First-principles data

Compound; Space group; Case; Functional; Remark; Result; measured
PtTe; #194; -; WC; -; "N(E) within ~0.2 eV of EF 0.561 states/eV per atom; Fermi-surface average of vF 6.675 10⁵ m/s"; -
Y2ScBiS6; #12; same cell size and shape as Y2LuScS6; AK13; -; computed min. direct gap 1.156 eV; -
Cu2Au3Sb; #65; -; r²SCAN; -; N(E) within ~0.2 eV of EF 0.295 states/eV per atom; -
ordered Mg0.5Cd0.5S; #38; -; PET-MAD-S 1.6 (machine-learned potential); -; bulk modulus 32 GPa; -
Rb2TeCl4Br2; #139; -; LDA; -; conduction-band effective mass 0.54 m_e; -
In3AlNAs3; #156; (0001) in-plane biaxial strain of -1.2%; r2SCANh; -; computed min. direct gap 0.251 eV; -
gallium selenide (GaSe); #58; -; PBEsol; -; "strong-absorption edge at α = 10 × 10⁴ cm⁻¹ 1.677 eV; reflectance at 589 nm 44.77 %; n(589 nm) 4.610; imaginary part of the refractive index at 589 nm 1.385; n(193 nm) 1.418; imaginary part of the refractive index at 193 nm 2.352"; GaSe (phase not stated): refractive index 2.94 (at 589 nm)
NiAs-type aluminum arsenide; #194; uniaxially strained by +2% along [0001]; r²SCAN; doubtful; strain energy 2.527 meV/atom; -
MoPtGa; #65; -; r²SCAN; -; N(E) within ~0.2 eV of EF 0.526 states/eV per atom; -
C2N2S2Se; Pnma; +2.4% biaxial strain in the (001) plane; r2SCAN+D3(BJ)-ATM; -; computed band gap 2.35 eV; -
Cs2LaRuO6; #225; -; SCAN; -; computed band gap 0.00 eV; -
AsSb; #194; -; r2SCAN+D3(BJ); -; "ρ_calc 6.705 g/cc; average nearest-neighbor distance 2.910 Å; lattice constant a 3.925 Å; cell length c 7.301 Å; shortest Sb–X distance (X any atom) 2.910 Å"; AsSb (allemontite, R-3m): density 6 g/cm³
VAl4; #87; -; HSE06; -; N(E) within ~0.2 eV of EF 0.366 states/eV per atom; -
Zr2FeIr; #123; -; PBEsol+DMFT; -; "largest persistent d-electron local moment in the paramagnet 0.893 μB; max. instantaneous d moment 1.884 μB; m*/m_band 2.079"; -
tin(IV) fluoride (SnF4); #217; -; HSE06+D3; doubtful: two programs disagree under rev-vdW-DF2; computed band gap 5.14 eV; -
ordered Nb3As0.75P0.25; #202; -; PBEsol; -; ΔEf -0.44 eV atom⁻¹; -
ordered SnW0.5Mo0.5S4; #156; uniaxially strained by -1.5% along [1-100]; rev-vdW-DF2; doubtful: the cells may differ in a second way, such as a distortion that only some of them made, so their differences needn't come from the stated change; atomic volume 19.9 Å3/atom; -
LiZn2ScO4; #40; -; HSE06; -; atomic volume 12.2 Å3/atom; -
Y3TiN; #221; -; r2SCAN+SOC; doubtful; "N(E) within ~0.2 eV of EF 0.562 states/eV per atom; max. atomic spin moment ms 1.574 μB"; -
VNi7; Fm-3m; +3% biaxial strain in the (001) plane, other dimensions held; LDA; -; "N(E) within ~0.2 eV of EF 1.389 states/eV per atom; spin polarisation near the Fermi level -26.98 %; max. atomic spin moment ms 0.406 μB"; -
CuOF; #12; -; r2SCAN+D3(BJ); doubtful; "lattice constant a 4.254 Å; b 4.891 Å; cell length c 6.924 Å; average nearest-neighbor distance 1.710 Å"; -
Zr4NbN5; #166; -; PBEsol; -; atomic volume 11.5 Å3/atom; -
ordered LaTa0.5Nb0.5O4; #3; -; HSE06; -; atomic volume 13.7 Å3/atom; -
Pd5Ni7; #65; -; r²SCAN; -; "longitudinal wave velocity of the polycrystalline aggregate 5.107 km/s; transverse wave speed cT in a polycrystalline solid 2.557 km/s; θD from the mean sound velocity 366.5 K"; -
MnRhCoSi; F-43m; -; HSE06; doubtful: it includes the strain energy of another functional's geometry; ΔEf -0.69 eV atom⁻¹; -
calcium fluoride (CaF2); #194; at 12 GPa; PBEsol; -; atomic volume 10.6 Å3/atom; CaF2 (Fm-3m) at ambient pressure: volume 13.59 Å³/atom (diffraction)
WRh7; Fm-3m; -; r²SCAN; -; bulk modulus 296 GPa; -
Ni6Ge2Si; #189; -; PBEsol; -; atomic volume 11.3 Å3/atom; -
Fr2PtF6; Fm-3m; -; mTASK; -; computed min. direct gap 3.894 eV; -
Y4SnN5; #87; -; PET-MAD-S 1.6 (machine-learned potential); -; "isotropic shear modulus μ (Hill approximation) 108.0 GPa; E_VRH 258.5 GPa; elastic stiffness constant C11 271.9 GPa; elastic stiffness constant C12 57.48 GPa; elastic stiffness constant C13 76.53 GPa; elastic stiffness constant C33 319.4 GPa"; -
beta′-TaRu; -; -; PET-OMat-S (machine-learned potential); -; atomic volume 16.0 Å3/atom; volume 15.37 Å³/atom (diffraction)
chalcopyrite magnesium germanium phosphide; -; at 6 GPa; HSE06; -; computed min. direct gap 1.866 eV; MgGeP2 (sphalerite, F-43m) at ambient pressure: band gap 2.0 eV